{"formula": "silver cobaltite", "sg": "P4/mmm, #123", "case": "under 16 GPa", "xc": "SevenNet-0 (machine-learned potential)", "remark": "not the ground state", "V/N [Å³ per atom]": 10}
{"formula": "Ge₄S₂SeTe", "sg": "Pm, #6", "case": "-1% (001) biaxial strain", "xc": "LDA", "V/N [Å³ per atom]": 21}
{"formula": "CuMnV₂S₇", "sg": "C2, #5", "xc": "PBEsol", "V/N [Å³ per atom]": 19}
{"formula": "14H-carborundum", "experimental value": "volume 10.35 Å³/atom (diffraction)", "xc": "PET-OMAD-S (machine-learned potential)", "V/N [Å³ per atom]": 10}
{"formula": "AgInIr4O8", "sg": "F-43m", "xc": "SevenNet-0 (machine-learned potential)", "V/N [Å³ per atom]": 13}
{"formula": "SiGe3", "sg": "P-4m2", "xc": "LDA", "V/N [Å³ per atom]": 22}
{"formula": "eta2-AlCu", "experimental value": "volume 14.03 Å³/atom (diffraction)", "xc": "MACE-MPA-0 (machine-learned potential)", "V/N [Å³ per atom]": 14}
{"formula": "Zn₂HfSiO₆", "sg": "R3, #146", "xc": "MACE-MPA-0 (machine-learned potential)", "V/N [Å³ per atom]": 11}
{"formula": "brucite H₂MgO₂", "sg": "P3̄m1, #164", "experimental value": "volume 8.15 Å³/atom (diffraction)", "xc": "rVV10", "V/N [Å³ per atom]": 8}
{"formula": "MnCdCu₄Si₂Se₈", "sg": "Pm, #6", "xc": "PET-OMat-S+D3(BJ) (machine-learned potential)", "V/N [Å³ per atom]": 22}
{"formula": "AlBP₂", "sg": "R3m, #160", "xc": "PBEsol", "V/N [Å³ per atom]": 16}
{"formula": "CdZnSn₄O₁₀", "sg": "Amm2, #38", "xc": "PBEsol", "V/N [Å³ per atom]": 14}